First-principles data

Formula, Symmetry, Case, Method, Remark, Theoretical band gap [eV], measured
tetragonal cadmium telluromolybdate, "P-421m, No. 113", -, LAK, -, 3.61, band gap 3.59 eV (tetragonal)
cubic BST50, "Fm-3m, No. 225", -, r2SCAN+rVV10, -, 2.23, "Ba0.5Sr0.5TiO3 (alloy, Pm-3m): optical gap 3.05 eV (film, spin-coated at 5500 rpm on Si, annealed at 850 C, Tauc plot from reflectance)"
α-calcium hydride, -, -, B3LYP, -, 4.75, -
HgCl2, Pnma, -, "HSE06, corrected for spin-orbit coupling", it relaxed far from the starting structure, 4.42, "optical gap 4.45 eV (300 K, optical absorption edge)"
kagome-staircase nickel orthovanadate, -, -, B3LYP, -, 4.06, "band gap 2.29 eV (Kagome staircase, single crystal, 300 K, optical absorption)"
orthorhombic silver sulfate, "Fddd, No. 70", -, PBE0, -, 3.85, "band gap 3.86 eV (orthorhombic, powder, 300 K, UV-vis-NIR diffuse reflectance)"
orthorhombic thallium lead iodide, "Cmcm, No. 63", geometry: r2SCAN-rVV10, "G0W0@r2SCAN, plus r2SCAN's shift by spin-orbit coupling", -, 2.56, "band gap 2.23 eV (powder, 295 K, diffuse reflectance)"
monoclinic InSb2S4Cl, "C2/m, No. 12", -, r2SCAN, -, 1.84, band gap 1.8 eV (UV-vis diffuse reflectance)
trigonal SrCd2Sb2, "P-3m1, No. 164", geometry: r2SCAN-rVV10, QSGW with the vertex, -, 0.75, -
scheelite-type calcium tungstate, -, -, HSEsol, -, 5.78, -
triclinic Tl4Nb2S11, "P-1, No. 2", geometry: r2SCAN-rVV10, G0W0@HSE06, -, 2.25, -
tetragonal BaLa2ZnO5, "I4/mcm, No. 140", -, PBE0, -, 5.41, "optical gap 4.7 eV (roughly, from a Tauc plot for an indirect gap, at an unstated temperature, by diffuse reflectance, on a powder)"